At the PET-OMat-S (machine-learned potential) level, orthorhombic platinum silicide shows a volume of 15.3 Å³ per atom. In the lab, it shows a volume of 14.95 Å³/atom (diffraction).

According to PET-MAD-S 1.6 (machine-learned potential), TiZrGe2Si2 [C2, monoclinic] has a volume of 16.3 Å³ per atom.

At the PET-OMat-S (machine-learned potential) level, NiPt2Co [Cmmm, orthorhombic] shows a volume of 13.4 Å³ per atom.

At the PBEsol level, Al6CaSr3O13 [R3m, rhombohedral] shows a volume of 15.8 Å³ per atom.